Simulation summary

monoclinic benzene (C$_6$H$_6$) in P2$_1$/c was studied in HSE06+D3, where its volumetric mass density equals 1.131 g/cc, its mean NN distance equals 1.083 Å, its cell angle beta (conventional cell) equals 111.5 °, its d$_{min}$(H–first shell) equals 1.083 Å and its first-shell H bond distance (max.) equals 1.083 Å.
Within DFT-HSE06, HNiO$_2$ in Pmn2$_1$ is found to have a density of electronic states g(E) within roughly 0.2 eV on either side of the Fermi level of 0.111 states/eV per atom.
Within DFT-HSE06, ZrMo$_2$Se$_4$Te$_2$ in Cm (biaxially strained by +3% in the (010) plane) is found to have a calculated E$_{gap}$ of 0.00 eV.
Within DFT-PBEsol, Hf2Co2Zn in Immm is found to have a reflectance at 589 nm of 55.54 % and a n(193 nm) of 1.346.
Zr$_3$GeO$_8$ in I-42m (+1.2% [001]/[110] shear strain) was studied in DFT-HSE06, where its calculated E$_{gap}$ equals 5.77 eV.
Within DFT-r2SCAN, wolframite-type indium vanadate (+2.4% (001) biaxial strain, out-of-plane dimension fixed) is found to have a mean NN distance of 1.853 Å, a d$_{min}$(O–first shell) of 1.754 Å and a first-shell O bond distance (max.) of 2.364 Å.
Within MACE-MPA-0 (machine-learned potential), Mn$_2$Ga$_5$ in P4/mbm (+3.6% (110) biaxial strain, out-of-plane dimension fixed) is found to have a strain energy of 21.00 meV atom⁻¹ and a mean in-plane normal stress in the tension-positive convention of 5.529 GPa.
Within DFT-PBEsol, PbCdSeTe in P3m1 is found to have an atomic volume of 35.1 Å^3/atom.
Within evGW@r2SCAN, Ba$_4$SbTe$_2$I in I4/mmm is found to have a calculated E$_{gap}$ of 1.81 eV.
Within LDA+U, Cs$_2$FeBrF$_6$ in I4/mmm is found to have an atomic volume of 18.3 Å^3/atom.
Within WC, ScFeSi in Pnma is found to have a density of electronic states g(E) within roughly 0.4 eV on either side of the Fermi level of 1.017 states/eV per atom.
TiMnFe$_2$Ir$_2$Al$_2$ in Fmm2 was studied in PET-OMat-S (machine-learned potential), where its Hill shear modulus equals 105.4 GPa, its E$_{Hill}$ equals 268.6 GPa, its highest Gamma-point phonon wavenumber of the calculated cell equals 386.3 1/cm, its relative energy vs. the P-4m2 ordering with 100% heteroatomic pairs equals 33.59 meV atom⁻¹, its ν$_H$ equals 0.274 and its longitudinal sound speed in the polycrystalline material equals 5.700 km s⁻¹.
Be$_4$MgTe$_5$ in I-4m2 was studied in PET-OMat-S+D3(BJ) (machine-learned potential), where its E$_{form}$ equals -0.38 eV/atom.
Within DFT-PBEsol, ZrNb$_3$Si$_2$ in Fmm2 is found to have an atomic volume of 16.6 Å^3/atom.
LaRuVSi$_2$ in I-4m2 was studied in DFT-PBEsol, where its atomic volume equals 17.4 Å^3/atom.
TiPtAl in P6$_3$/mmc was studied in DFT (LDA), where its E$_{form}$ equals -0.95 eV/atom.
Within AM05, CaHfPb$_2$O$_6$ in F-43m is found to have an atomic volume of 14.4 Å^3/atom.
Na$_4$Cu$_2$PSb in Amm2 was studied in TASK (remark: doubtful), where its m$_h$* (harmonic average over directions) equals 0.745 m_0.
Ca$_2$HgO$_3$ in P-3m1 was studied in MACE-MPA-0 (machine-learned potential), where its atomic volume equals 14.5 Å^3/atom.
Within DFT-r2SCAN, Cr$_8$Ir in I4/mmm (under uniaxial strain of -1.5% in the [001] direction) is found to have an atomic volume of 11.6 Å^3/atom.
Within DFT-r2SCAN, delafossite AgAlO2 in R-3m (-0.75% uniaxial strain along [11-20]) is found to have an absorption edge at α = 10 μm⁻¹ of 3.379 eV, a reflectance at 589 nm of 17.71 %, a n(589 nm) of 2.453, an optical constant k at λ = 589 nm of 0.000, a n(193 nm) of 0.925 and an optical constant k at λ = 193 nm of 1.143.
B11 TiAu was studied in DFT (LDA), where its atomic volume equals 16.1 Å^3/atom. In the lab, TiAu (Pm-3m) shows a volume of 17.23 Å³/atom (diffraction).
Within DFT-PBEsol, WSTe in P2/m (on the lattice of TiSTe) is found to have a density of electronic states g(E) within roughly 0.2 eV on either side of the Fermi level of 0.457 states/eV per atom.
Within PET-OMat-S (machine-learned potential), Hf$_4$Al$_3$ in P6/mmm (biaxially strained by +3% in the (0001) plane) is found to have an atomic volume of 19.9 Å^3/atom.